r2SCAN gives tetragonal ordered W0.75Mo0.25O3 (space group I4mm) ([110] axis strained uniaxially by -1.6%) an a-axis lattice constant of 7.481 angstrom, a unit cell dimension c of 7.997 angstrom, a ρ of 6.231 g/cc, a ⟨d_NN⟩ of 1.816 angstrom, a smallest first-neighbour distance of molybdenum of 1.719 angstrom and a maximum first-shell bond length around molybdenum of 1.889 angstrom.
PBE+D3(BJ) gives Bi2Sb2Se3Te3 (space group Cm) an a-axis lattice constant of 19.66 angstrom, a lattice parameter b of 4.206 angstrom, a unit cell dimension c of 7.283 angstrom, a ρ of 7.121 g/cc, a ⟨d_NN⟩ of 2.922 angstrom and a conventional unit cell angle β of 97.14 °.
PBEsol gives quartz-type GeO2 an a-axis lattice constant of 4.988 angstrom, a unit cell dimension c of 5.692 angstrom, a ρ of 4.250 g/cc and a ⟨d_NN⟩ of 1.752 angstrom. Measurements on it find a = 4.987, c = 5.652 Å (α-quartz type, 299 K) and a density of 4.23 g/cm³ (trigonal, C8 type).
r²SCAN+D3(BJ) gives trigonal BiGaSe2Te (space group P3m1) an a-axis lattice constant of 4.017 angstrom, a unit cell dimension c of 29.03 angstrom, a ρ of 6.929 g/cc, a ⟨d_NN⟩ of 2.800 angstrom, a smallest first-neighbour distance of gallium of 2.584 angstrom and a maximum first-shell bond length around gallium of 2.899 angstrom.
PBEsol gives tetragonal Co4NiSi10 (space group I4/mmm) (biaxially strained by -2% in the (110) plane) an a-axis lattice constant of 3.773 angstrom, a unit cell dimension c of 26.09 angstrom, a ρ of 5.148 g/cc, a ⟨d_NN⟩ of 2.283 angstrom, a smallest first-neighbour distance of cobalt of 2.269 angstrom and a maximum first-shell bond length around cobalt of 2.307 angstrom.
PBEsol predicts that orthorhombic ordered Ta0.25Nb0.75N (space group Pmm2) has an a-axis lattice constant of 2.932 angstrom, a lattice parameter b of 5.721 angstrom, a unit cell dimension c of 5.078 angstrom, a ρ of 10.05 g/cc and a ⟨d_NN⟩ of 2.211 angstrom.
PBEsol gives orthorhombic Ca2ZnF6 (space group Immm) an a-axis lattice constant of 3.768 angstrom, a lattice parameter b of 5.292 angstrom, a unit cell dimension c of 11.08 angstrom, a ρ of 3.900 g/cc and a ⟨d_NN⟩ of 2.221 angstrom.
LDA gives rocksalt PbS an a-axis lattice constant of 5.845 angstrom, a ρ of 7.958 g/cc and a ⟨d_NN⟩ of 2.923 angstrom. In the lab, it shows a = 5.94 Å (295 K, synchrotron X-ray powder diffraction) and a density of 7.597 g/cm³.
r2SCAN predicts that orthorhombic Nb3VO8 (space group Cmmm) ([010] axis strained uniaxially by -3%) (remark: not the ground state) has an a-axis lattice constant of 6.684 angstrom, a lattice parameter b of 6.564 angstrom, a unit cell dimension c of 6.165 angstrom, a ρ of 5.620 g/cc, a ⟨d_NN⟩ of 1.978 angstrom and a smallest first-neighbour distance of oxygen of 1.924 angstrom.
PBEsol gives tetragonal LaYAl2O6 (space group I-42m) an a-axis lattice constant of 5.262 angstrom, a unit cell dimension c of 7.546 angstrom, a ρ of 6.005 g/cc, a ⟨d_NN⟩ of 1.995 angstrom, a smallest first-neighbour distance of yttrium of 2.328 angstrom and a maximum first-shell bond length around yttrium of 2.631 angstrom.
PBE gives monoclinic PtPd2NiGe4 (space group Pm) an a-axis lattice constant of 5.720 angstrom, a lattice parameter b of 3.633 angstrom, a unit cell dimension c of 6.161 angstrom, a ρ of 9.821 g/cc, a ⟨d_NN⟩ of 2.472 angstrom and a conventional unit cell angle β of 90.18 °.
PBE+U predicts that rhombohedral Ba4CrRe2O12 (space group R-3m) has an a-axis lattice constant of 5.728 angstrom and a unit cell dimension c of 28.02 angstrom.
r2SCAN gives hexagonal La5Pb3 (space group P63/mcm) (biaxially strained by +1.2% in the (0001) plane) an a-axis lattice constant of 9.700 angstrom, a unit cell dimension c of 7.060 angstrom, a ρ of 7.597 g/cc, a ⟨d_NN⟩ of 3.353 angstrom, a smallest first-neighbour distance of lanthanum of 3.311 angstrom and a maximum first-shell bond length around lanthanum of 4.249 angstrom.
r²SCAN+D3(BJ) gives trigonal Se ([11-20] axis strained uniaxially by -2.25%) (remark: doubtful) an a-axis lattice constant of 4.326 angstrom. Experiment gives unstrained Se (hexagonal A8, P3121) a = 4.366, c = 4.954 Å.
PBEsol gives InGa5N6 (space group Cm) (+3% uniaxial strain along [100]) an a-axis lattice constant of 12.31 angstrom, a lattice parameter b of 3.216 angstrom, a unit cell dimension c of 7.644 angstrom, a ρ of 6.229 g/cc, a ⟨d_NN⟩ of 1.966 angstrom and a smallest first-neighbour distance of gallium of 1.937 angstrom.
PBE+D3(BJ) gives tetragonal MgSn2ZnO4 (space group P4/nmm) (1 GPa) an a-axis lattice constant of 3.866 angstrom, a unit cell dimension c of 15.32 angstrom, a ρ of 5.672 g/cc, a ⟨d_NN⟩ of 2.065 angstrom, a smallest first-neighbour distance of oxygen of 1.995 angstrom and a maximum first-shell bond length around oxygen of 2.248 angstrom.